RbNi2P2 (I4/mmm); r2SCAN; volume per atom 19.6 Å³/atom
cubic Th3In intermetallic (Pm-3m); r2SCAN; volume per atom 30.4 Å³/atom
KScSe2 (R-3m); PBEsol; volume per atom 25.3 Å³/atom
TiCuGa (P-6m2); r2SCAN; volume per atom 14.4 Å³/atom
Li2AgGe (Fm-3m); PBE; volume per atom 15.3 Å³/atom; vs experiment: Li2AgGe (R-3m): volume 15.20 Å³/atom (150 K, diffraction)
LiMg3In2 (P4/mmm); r2SCAN; volume per atom 21.8 Å³/atom
CaMgNi4 (F-43m); r2SCAN; volume per atom 14.0 Å³/atom
monoclinic Ca(ClO2)2 (calcium chlorite) (C2/m); r2SCAN; volume per atom 14.8 Å³/atom; vs experiment: Ca(ClO2)2 (Ccce): volume 14.84 Å³/atom (293 K, diffraction)